First-principles data

Crystal	Symmetry	System	Functional	Remark	Result	experimental value
rhombohedral In2NSe	R-3m, No. 166	-	PET-OMat-S (machine-learned potential)	-	Voigt–Reuss–Hill shear modulus 37.68 GPa; VRH-averaged elastic modulus E 98.74 GPa; c11 134.5 GPa; c12 66.18 GPa; c13 54.66 GPa; c33 160.7 GPa	-
monoclinic AlBiO3	C2/m, No. 12	-	DFT (PBE)	doubtful	electron effective mass 1.01 m0	-
rhombohedral GaAlInScO6	R3, No. 146	-2.25% (0001) biaxial strain	PET-OMat-S+D3(BJ) (machine-learned potential)	-	volume 10.4 A^3/atom	-
La3LuO6	Cm	-	DFT (PBE)	doubtful: it includes the strain energy of another functional's geometry	formation enthalpy -3.47 eV atom⁻¹	-
ThCo2H2	P6/mmm	-	PET-OMat-S (machine-learned potential)	-	formation enthalpy -0.24 eV atom⁻¹	-
trigonal ZnCd2S3	P3m1, No. 156	with the lattice vectors of Cd2ZnSe3	DFT (PBE)	-	c33 67.14 GPa; c44 17.53 GPa; isotropic Poisson ratio (VRH) 0.231; isotropic aggregate VP 3.722 km s⁻¹; S-wave velocity of the polycrystalline material 2.202 km s⁻¹; θD from the mean sound velocity 240.0 K	-
hexagonal MoWSe2Te2	P-6m2, No. 187	+0.75% (0001) biaxial strain	r2SCAN+D3(BJ)	-	lattice constant a 3.441 angstrom; lattice constant c 13.51 angstrom; volumetric mass density 8.303 g/cc; mean distance to the closest neighbouring atom 2.633 angstrom; shortest Se–neighbor distance in the first coordination shell 2.560 angstrom; longest Se–neighbour distance in the first coordination sphere 2.560 angstrom	-
rhombohedral MoTiC	R3m, No. 160	-	DFT (PBEsol)	-	formation enthalpy -0.48 eV atom⁻¹	-
Li2MgPb	P63/mmc	+2.4% biaxial strain in the (10-10) plane, other dimensions held	hybrid DFT (HSE06)	-	calculated band-gap energy 0.00 eV	-
V2PBr	Amm2	at 5 GPa	DFT (PBE)	-	volume 15.6 A^3/atom	-
MgNiO2	R-3m	-	DFT (PBEsol)	-	volume 9.1 A^3/atom	-
ZrVSi4	P2/c	-	DFT (PBEsol)	-	⟨dNN⟩ (V site, 10-fold coordination) 2.668 angstrom	-
ReSn2S6	P-3m1	-	DFT (PBE)	-	net spin moment 0.11 μB per atom	-
orthorhombic Ti2PbBaO6	Amm2, No. 38	-	DFT (PBEsol)	-	electron effective mass 0.75 m0	-
tetragonal NbRuSr2O6	I4/m, No. 87	uniaxial strain ∥ [110]: -2%	DFT (PBE)	-	density of electronic states g(E) within roughly 0.2 eV on either side of the Fermi level 0.311 states/eV per atom; degree of spin polarisation around EF -83.49 %; largest local magnetic moment (spin contribution) 0.796 Bohr magnetons	-
rock-salt TiN	Fm-3m	-	DFT (PBE)	-	density of electronic states g(E) within roughly 0.2 eV on either side of the Fermi level 0.423 states/eV per atom; average band velocity magnitude at EF 7.079 10⁵ m/s; Voigt–Reuss–Hill shear modulus 182.5 GPa; VRH-averaged elastic modulus E 447.7 GPa; c11 568.9 GPa; c12 125.1 GPa	shear modulus 192 GPa (cubic), Young's modulus 350 GPa, C11 625 GPa (cubic), C12 165 GPa (cubic)
orthorhombic SiCO4	C222_1, No. 20	external pressure of 5 GPa	PBE0@PBE	-	calculated band-gap energy 9.37 eV	-
monoclinic Mo3NbSe8	Pm, No. 6	-	PBE+D3(BJ)	-	volumetric mass density 6.992 g/cc; mean distance to the closest neighbouring atom 2.548 angstrom; lattice constant a 6.010 angstrom; cell parameter along the b axis 3.294 angstrom; lattice constant c 12.19 angstrom; angle β between the conventional lattice vectors a and c 95.14 degrees	-
trigonal GaIn3Se2S2	P3m1, No. 156	-	PET-OMat-S+D3(BJ) (machine-learned potential)	-	c44 8.58 GPa; isotropic Poisson ratio (VRH) 0.279	-
monoclinic NiPd3GeSi3	Pm, No. 6	-	PET-OMat-S (machine-learned potential)	-	volume 14.8 A^3/atom	-
orthorhombic TaBiBa2O6	Pmm2, No. 25	+4.5% (001) biaxial strain	DFT (PBE)	-	lattice constant a 4.262 angstrom; cell parameter along the b axis 8.403 angstrom; lattice constant c 5.108 angstrom; volumetric mass density 6.904 g/cc; mean distance to the closest neighbouring atom 2.145 angstrom; shortest Bi–neighbor distance in the first coordination shell 2.170 angstrom	-
LaBi3	Pm-3m	-	AM05	-	density of electronic states g(E) within roughly 0.2 eV on either side of the Fermi level 0.563 states/eV per atom	-
hexagonal Li3Bi (trilithium bismuthide)	P6_3/mmc, No. 194	-2.4% uniaxial deformation along [0001], cell otherwise fixed	GW (G0W0@PBE)	-	calculated minimum vertical band gap 1.549 eV	-
cubic Cs4I3Br	Im-3m, No. 229	external pressure of 3 GPa	DFT (PBEsol)	-	calculated band-gap energy 3.95 eV	-
tetragonal ScAlO3 (scandium orthoaluminate)	I4/mcm, No. 140	with the lattice vectors of YAlO3	DFT (PBE)	-	mean distance to the closest neighbouring atom 1.975 angstrom; ⟨dNN⟩ (Sc site, 8-fold coordination) 2.441 angstrom	-
monoclinic Ge5C3	Cm, No. 8	+1.5% (001) biaxial strain	DFT (PBEsol)	doubtful	strain-induced change in total energy 3.553 meV atom⁻¹	-
monoclinic Ga3In3As5Sb	Cm, No. 8	uniaxial strain ∥ [010]: +2.25%	DFT (PBE)	-	lattice constant a 14.10 angstrom; cell parameter along the b axis 4.363 angstrom; lattice constant c 11.99 angstrom; volumetric mass density 5.207 g/cc; mean distance to the closest neighbouring atom 2.579 angstrom; shortest Sb–neighbor distance in the first coordination shell 2.670 angstrom	-
rhombohedral Al2GaInO6	R3, No. 146	-	PBE+D3(BJ)	doubtful: it includes the strain energy of another functional's geometry	formation enthalpy -2.36 eV atom⁻¹	-
HfZrGe2O8	P422	-	PET-OMat-S (machine-learned potential)	-	Voigt–Reuss–Hill shear modulus 76.42 GPa; VRH-averaged elastic modulus E 205.5 GPa; c11 321.7 GPa; c12 181.9 GPa; c13 134.3 GPa; c33 440.5 GPa	-
monoclinic AlB2N2P	Cm, No. 8	-	DFT (PBEsol)	-	directionally averaged hole effective mass (harmonic mean) 0.493 m0	-
cubic PbHfO3	Pm-3m	started as Pmmm	DFT (PBE)	-	calculated minimum vertical band gap 2.447 eV	PbHfO3 (perovskite, Pbam): band gap 3.4 eV (optical measurement)
orthorhombic AlCoMoTi	Pmmm, No. 47	+1.5% (010) biaxial strain	PET-OMat-S (machine-learned potential)	-	strain-induced change in total energy 4.907 meV atom⁻¹; avg. in-plane stress (+ = tension) 3.720 GPa	-